HSE run on Sr2HfRuO6 (strontium hafnium ruthenium oxide) [No. 87] finished: maximum site-projected spin moment = 1.170 μB
LDA run on Si2CO6 [C2], B substituting for C, 1 in 4 finished: maximum site-projected spin moment = 0.125 μB
GGA-PBE run on rokühnite (H4FeO2Cl2), neutral H-site vacancy (V_{H}), 36-atom cell (remark: doubtful) finished: maximum site-projected spin moment = 3.282 μB
HSE run on iron vanadate (FeVO4) [No. 63] (remark: not the ground state) finished: maximum site-projected spin moment = 4.243 μB [lab value: FeVO4 (P-1): ordered moment = 4.51 μB (for Fe, the largest of three sites, along the ellipse's major axis, at 2 K, by neutron diffraction)]
PBE+D3(BJ) run on In4Ga12Te4SbSe11 [No. 156] (remark: doubtful: the moment doesn't fit the electron count, so bands are partly filled on this k-mesh) finished: maximum site-projected spin moment = 0.038 μB
GGA-PBEsol run on boron arsenide (BAs), C at the As position (C_{As}) in a sheet, 1 in 16 finished: maximum site-projected spin moment = 0.015 μB
GGA-PBEsol run on orthorhombic lutetium chromite (100), 11.0 Å film (remark: not the ground state) finished: maximum site-projected spin moment = 2.275 μB
GGA-PBE run on MnVO4 (manganese vanadium oxide) [No. 65], (100) surface plane, 9.5 Å film (remark: doubtful) finished: maximum site-projected spin moment = 3.054 μB
GGA-PBEsol run on Ag, (111) film, about 7 Å thick, with Fe for the outermost Ag finished: maximum site-projected spin moment = 3.165 μB
HSE run on VPtSe2Te2 [No. 6] finished: maximum site-projected spin moment = 1.444 μB
r²SCAN run on cubic rubidium calcium fluoride, neutral Rb-site vacancy (V_{Rb}), 40-atom cell (remark: doubtful: the cell's symmetry or starting geometry may have kept it from a lower structure) finished: maximum site-projected spin moment = 0.053 μB
PBEsol+U run on Rb3Cr2Cl9 (rubidium chromium chloride) [No. 194] finished: maximum site-projected spin moment = 3.087 μB
r²SCAN run on calcite-type indium borate, N at the O position (N_{O}), 4.17% N (remark: doubtful) finished: maximum site-projected spin moment = 0.600 μB
GGA-PBE run on Ti3VO8 (titanium vanadium oxide) [No. 12] finished: maximum site-projected spin moment = 0.845 μB
GGA-PBE run on AuBe5-type ZrNi5 [No. 216], Nb at the Zr position (Nb_{Zr}), 1 in 4 finished: maximum site-projected spin moment = 0.037 μB
PBE+U run on Cr4O4Br3Cl, sheet finished: maximum site-projected spin moment = 2.966 μB
GGA-PBEsol run on CoRu intermetallic [No. 123] (remark: doubtful) finished: maximum site-projected spin moment = 0.298 μB
r2SCAN+rVV10 run on Cr2S3 [R-3] finished: maximum site-projected spin moment = 2.454 μB [lab value: ordered moment = 1.82 μB (β, for Cr, 4.2 K, Cr III site)]
r²SCAN run on HfSiC2 [No. 160], Y at the Hf position (Y_{Hf}), under +2.25% of biaxial strain in the (0001) plane (on the ordered crystal's own axes), 1 in 7 finished: maximum site-projected spin moment = 0.391 μB
r²SCAN run on silver chromium diselenide (AgCrSe2) [No. 160] finished: maximum site-projected spin moment = 3.157 μB [lab value: ordered moment = 2.7 μB (for Cr, neutron diffraction)]
PBEsol+U run on HfVO4 [P21], (100) surface, 9.6 Å film finished: maximum site-projected spin moment = 1.264 μB
GGA-PBE run on NaLiMnTa3O8 [No. 160] finished: maximum site-projected spin moment = 3.613 μB
HSE run on CdHgSTe [R3m], Sb substituting for Te, 1 in 7 finished: maximum site-projected spin moment = 0.336 μB
PW91 run on hübnerite (manganese tungstate) finished: maximum site-projected spin moment = 4.223 μB [lab value: ordered moment = 4.42 μB (for Mn)]
PW91 run on TiVO4 (titanium vanadium oxide) [No. 113], (100) surface plane, 9.1 Å film finished: maximum site-projected spin moment = 1.378 μB
r²SCAN run on AgCrTe2 (silver chromium telluride) [No. 160], (11-20) surface plane, 4.1 Å film finished: maximum site-projected spin moment = 3.317 μB
GGA-PBE run on CdGeFe4O8 [No. 216] finished: maximum site-projected spin moment = 3.611 μB
GGA-PBEsol run on KCl [Immm], O substituting for Cl, under -1% of biaxial strain in the (110) plane, 1 in 16 (remark: doubtful) finished: maximum site-projected spin moment = 0.940 μB
r²SCAN run on CuCrSe2 [R3m], (11-20) surface, 7.3 Å film finished: maximum site-projected spin moment = 3.315 μB
GGA-PBEsol run on Tl2FeGeTe4 (100) [No. 121], 12.3 Å film finished: maximum site-projected spin moment = 3.129 μB
WC run on CaCoNiAs2 (calcium cobalt nickel arsenide) [No. 119], (100) surface plane, 8.0 Å film (remark: doubtful) finished: maximum site-projected spin moment = 0.025 μB
GGA-PBEsol run on rutile NiF2 [P42/mnm] (remark: not the ground state) finished: maximum site-projected spin moment = 1.699 μB [lab value: ordered moment = 2 μB (tetragonal, for Ni, 23 K)]